Computed values

## Cr2Tl (I4/mmm)
PBEsol+DMFT results
largest long-lived d-shell local moment in the paramagnetic state: 0.520 μB
maximum short-time (τ = 0) d-shell moment: 2.118 μB
mass enhancement factor: 1.576

## Pt5SiP (P4/mmm)
LDA results
formation energy from the elements: -0.36 eV/atom

## LaAgZnAl2 (Imm2)
r2SCAN results
N(E) within ~0.2 eV of E_F: 0.430 states/eV per atom
polarization-averaged intraband plasma energy: 4.866 eV
ρ × λ (directional average): 14.81 10⁻¹⁶ Ω m²

## CoGe (cobalt monogermanide) (Pnma), -3% biaxial strain in the (010) plane, other dimensions held
HSE06 results
N(E) within ~0.2 eV of E_F: 0.398 states/eV per atom
strain energy per atom: 35.25 meV atom⁻¹
average in-plane stress (tensile positive): -16.06 GPa

## Ga2Al3P3As2 (R3m), -0.5% biaxial strain in the (0001) plane
r2SCAN results
perpendicular strain ε_⊥ along the (0001) normal: 0.237 %

## Pb2HfZrO6 (P1)
PBEsol results
bulk modulus: 110 GPa

## Li2CaOS (P4/mmm)
LDA (VWN) results
electron effective mass: 0.44 m_0

## Sr2MgAl3 (Cm)
PBEsol results
average volume per atom: 26.0 A^3/atom
experiment: Sr2MgAl3 (P63/mmc): volume 29.69 Å³/atom (293 K, diffraction)

## SrPt2GeAl (I-4m2)
MACE-MPA-0 (machine-learned potential) results
formation energy from the elements: -0.88 eV/atom

## MoSi2-type Ti2Pd
r2SCAN+SOC results
N(E) within ~0.2 eV of E_F: 0.586 states/eV per atom
average band velocity magnitude at E_F: 4.457 10⁵ m/s

## InAl5As3P3 (P3m1)
r2SCAN results
wavenumber of the lowest-lying optical phonon at the Brillouin zone centre (negative if imaginary): 40.71 cm⁻¹
Tr(κ_L)/3 at 300 K: 24.29 W m⁻¹ K⁻¹
κ_L perpendicular to c at 300 K: 31.64 W m⁻¹ K⁻¹
directionally averaged lattice thermal conductivity at 300 K without isotope scattering: 24.30 W m⁻¹ K⁻¹

## Hf2ScN (P6_3/mmc)
r2SCAN results
N(E) within ~0.2 eV of E_F: 0.814 states/eV per atom

## tetragonal PbTiO3 (P4mm)
QSGW results
theoretical electronic band gap: 4.29 eV

## KLa2NbO6 (C2/m), +3% biaxial strain in the (010) plane
PBEsol results
remark: without LO-TO splitting
highest phonon wavenumber at q = 0 (without LO–TO splitting): 762 cm⁻¹

## MgPt2Al (I4/mmm)
MACE-MPA-0 (machine-learned potential) results
bulk modulus: 161 GPa

## BaSr3Cl4F4 (I4mm)
PBEsol results
C11: 98.10 GPa
C12: 24.32 GPa
C13: 27.49 GPa
C33: 79.67 GPa
C44: 15.70 GPa

## Sr2MnSnO6 (I4/m), -2.4% biaxial strain in the (001) plane
DD-r2SCANH results
theoretical electronic band gap: 2.71 eV

## HfNbRh6 (P4/mmm)
HSE06 results
average volume per atom: 14.5 A^3/atom

## MgHfSiO5 (Cc)
r2SCAN+D3(BJ)-ATM results
static dielectric constant ε_0: 10.7

## Ga3Al3P2Sb4 (P3m1)
LDA results
formation energy from the elements: -0.14 eV/atom

## TaPtZn2 (P4mm)
PBEsol results
Debye characteristic temperature from elastic data: 314.4 K

## La2PtPd (Fm-3m)
PBEsol results
C44: 13.98 GPa
Poisson's ratio ν_H in the Hill approximation: 0.408
v_L (polycrystal): 3.291 km/s
isotropic aggregate V_S: 1.296 km/s
Debye characteristic temperature from elastic data: 152.8 K

## Ba2MnZn2As2O2 (I4/mmm), +1% biaxial strain in the (001) plane
r2SCAN results
average volume per atom: 19.5 A^3/atom

## Heusler NbCo2Al
r2SCAN+rVV10 results
average volume per atom: 13.0 A^3/atom